{"formula": "ordered Ga₀.₅Al₀.₅N", "sg": "P3m1", "xc": "DFT-LDA", "remark": "without LO-TO splitting", "top zone-centre optical mode [cm⁻¹]": 716}
{"formula": "Ge₅Si", "sg": "P2₁", "xc": "GFN1-xTB (tight binding)", "remark": "without LO-TO splitting", "top zone-centre optical mode [cm⁻¹]": 304}
{"formula": "GeRu", "sg": "Pm3̄m", "case": "+2.4% uniaxial deformation along [001]", "xc": "PET-OMat-S (machine-learned potential)", "remark": "without LO-TO splitting", "top zone-centre optical mode [cm⁻¹]": 153}
{"formula": "BrKO₃", "sg": "R3m", "xc": "DFT (PBEsol)", "remark": "without LO-TO splitting", "top zone-centre optical mode [cm⁻¹]": 770}
{"formula": "Hf2CoNi3Si4", "sg": "C222", "xc": "PET-OMat-S (machine-learned potential)", "remark": "without LO-TO splitting", "top zone-centre optical mode [cm⁻¹]": 510}
{"formula": "PbGeBr6", "sg": "P312", "xc": "SevenNet-l3i5+D3(BJ) (machine-learned potential)", "remark": "without LO-TO splitting", "top zone-centre optical mode [cm⁻¹]": 217}
{"formula": "Cu3Au-type Cu₃Pd", "xc": "r2SCAN meta-GGA", "remark": "without LO-TO splitting", "top zone-centre optical mode [cm⁻¹]": 244}
{"formula": "ordered W₀.₅Mo₀.₅O₂", "sg": "Cm", "case": "at p = 1.5 GPa", "xc": "PBE+D3(BJ)", "remark": "without LO-TO splitting", "top zone-centre optical mode [cm⁻¹]": 716}
{"formula": "ordered Al₀.₅In₀.₅N", "sg": "Cm", "case": "under biaxial strain of +1.5% in the (001) plane, other dimensions fixed", "xc": "DFT (PBEsol)", "remark": "without LO-TO splitting", "top zone-centre optical mode [cm⁻¹]": 674}
{"formula": "HfZr3O8", "sg": "P-42m", "xc": "MACE-MPA-0 (machine-learned potential)", "remark": "without LO-TO splitting", "top zone-centre optical mode [cm⁻¹]": 684}
{"formula": "ordered HgSe₀.₅Te₀.₅", "sg": "R3m", "xc": "r2SCAN meta-GGA", "remark": "without LO-TO splitting", "top zone-centre optical mode [cm⁻¹]": 159}
{"formula": "CdMg₂O₄Zn", "sg": "P4/mmm", "case": "+1.5% biaxial strain parallel to (001)", "xc": "DFT (PBEsol)", "remark": "without LO-TO splitting", "top zone-centre optical mode [cm⁻¹]": 585}
{"formula": "hexagonal-diamond germanium", "sg": "P6₃/mmc", "case": "+0.75% biaxial strain parallel to (0001)", "xc": "Tersoff (force field)", "remark": "without LO-TO splitting", "top zone-centre optical mode [cm⁻¹]": 328, "lab value": "unstrained Ge (4-layer polytype, P63/mmc): highest zone-centre phonon 299 cm⁻¹ (powder, Raman)"}
{"formula": "cubic BaTiO3", "sg": "Pm-3m", "case": "-1.5% biaxial strain in the (001) plane", "xc": "MACE-MPA-0 (machine-learned potential)", "remark": "without LO-TO splitting", "top zone-centre optical mode [cm⁻¹]": 461, "lab value": "unstrained BaTiO3 (tetragonal perovskite, P4mm): highest zone-centre phonon 520 cm⁻¹ (powder, 300 K, Raman spectroscopy)"}
{"formula": "CdMgO₆Sn₂", "sg": "R3", "xc": "DFT (PBE)", "remark": "without LO-TO splitting", "top zone-centre optical mode [cm⁻¹]": 588}
{"formula": "Ba₂GaO₆Ta", "sg": "Fm3̄m", "xc": "SevenNet-l3i5+D3(BJ) (machine-learned potential)", "remark": "without LO-TO splitting", "top zone-centre optical mode [cm⁻¹]": 758}